DFT results

Within r²SCAN, Zn3Se2Te in No. 119 is found to have a calculated widest gap near the Fermi level of 1.566 eV and a calculated gap between filled and empty levels of 1.566 eV.
HfPtAl(10-10) in No. 189 (12.3 Å thin film) was studied in DFT-LDA, where its density of states within about 0.2 eV of the Fermi level equals 0.544 states/eV per atom.
Within TM, the point defect Al_Ge in CoNi3GeSi3 in No. 146 (1 in every 4 substituted) is found to have a density of states within about 0.4 eV of the Fermi level of 0.336 states/eV per atom.
Zn substituting for Co (site 4 of 4) in Co2AgCu2 in P3m1 (25% Zn) was studied in rMS-RPBEl, where its density of states within about 0.4 eV of the Fermi level equals 0.506 states/eV per atom, its spin polarisation near the Fermi level equals -39.82 %, its net spin moment of the cell equals 5.214 μB and its largest spin moment on one atom equals 1.829 μB.
Na substituting for Cd in CdIn2O4 in I41/amd (1 in 4) was studied in r2SCAN+D3(BJ)-ATM, where its substitution energy equals 1.31 eV.
Within SCAN+rVV10, the point defect Te_Se (site 2 of 3) in In2SeS in No. 156 (1 in every 9 substituted) (remark: doubtful: it includes the strain energy of another functional's geometry) is found to have a substitution energy of 0.65 eV.
Within GGA-PBEsol, PtAu3 in No. 166 is found to have a density of states within about 0.2 eV of the Fermi level of 0.372 states/eV per atom and a mean Fermi velocity of 8.978 10⁵ m/s.
Within GGA-PBEsol, the point defect Ru_Al in rhombohedral LaAlO3 in No. 167 (dopant: Ru, 25%) is found to have a net spin moment of the cell of 1 μB and a largest spin moment on one atom of 0.598 μB.
Within HISS, a two-dimensional crystal of CaFAt is found to have a calculated widest gap near the Fermi level of 4.527 eV and a calculated gap between filled and empty levels of 4.527 eV.
Zr4Ir4Cu4AlGa3 in No. 215 was studied in MACE-MPA-0 (machine-learned potential), where its formation energy equals -0.54 eV per atom.
Within r²SCAN, the point defect V_Mg^0 (next to 4 Mg and 12 Zn) in Mg3RuZn8 in No. 156 (periodic cell with 36 atoms) is found to have a density of states within about 0.4 eV of the Fermi level of 0.254 states/eV per atom.
MnPt4Zn3 in No. 47 was studied in DFT-LDA, where its net magnetic moment equals 0.55 μB per atom.
UO2F2 in No. 166 was studied in rVV10+SOC, where its hole mass (harmonic mean over directions) equals 3.732 m_e.
Within rigid-ion Morse (force field), GeO2 in C2/m is found to have a volume of 9.9 Å³ per atom. Measurements on GeO2 (P42/mnm) find a volume of 9.26 Å³/atom (diffraction).
CsOsF6 in No. 166 was studied in r2SCANh, where its onset of strong absorption (10 per μm) equals 5.884 eV, its reflectance at 589 nm equals 5.215 %, its refractive index at 589 nm equals 1.592, its extinction coefficient at 589 nm equals 0.000, its refractive index at 193 nm equals 1.165 and its extinction coefficient at 193 nm equals 1.659.
Within rVV10, HfSn3S5Se3 in Pm is found to have a bulk modulus of 34 GPa.